{"compound": "zinc-blende CdTe", "space_group": "F-43m", "system": "-3% uniaxial strain along [001]", "method": "PBE0@PBE", "calculated minimum direct energy gap [eV]": 2.086, "experiment": "unstrained CdTe (sphalerite, F-43m): band gap = 1.5 eV (at Γ)"}
{"compound": "antifluorite lithium sulphide", "space_group": "Fm-3m, #225", "method": "GGA-PBEsol", "calculated minimum direct energy gap [eV]": 4.223}
{"compound": "LiZnN (lithium zinc nitride)", "space_group": "F-43m, #216", "method": "HSE", "calculated minimum direct energy gap [eV]": 1.933, "experiment": "band gap = 1.98 eV (photoacoustic spectroscopy)"}
{"compound": "thallium yttrium selenide TlYSe2", "space_group": "I4/mcm, #140", "method": "GW (G0W0 from PBE)", "calculated minimum direct energy gap [eV]": 2.119}
{"compound": "CdCl2-type cadmium(II) bromide", "space_group": "R-3m, #166", "system": "under 2 GPa", "method": "r2SCAN+D3(BJ)", "calculated minimum direct energy gap [eV]": 3.558, "experiment": "CdBr2 (R-3m) at ambient pressure: band gap = 4.5 eV"}
{"compound": "ordered Cd0.5Zn0.5S0.5Se0.5", "space_group": "P3m1, #156", "system": "at the lattice parameters of HgZnSSe", "method": "LDA", "calculated minimum direct energy gap [eV]": 0.488, "experiment": "Cd0.5Zn0.5S0.5Se0.5 (wurtzite, P63mc): band gap = 2.43 eV (film, 300 K, optical transmission)"}
{"compound": "CsAu (cesium auride)", "space_group": "Pm-3m, #221", "method": "mBJ", "calculated minimum direct energy gap [eV]": 1.274}
{"compound": "Ruddlesden-Popper barium orthostannate", "method": "LDA", "calculated minimum direct energy gap [eV]": 3.373}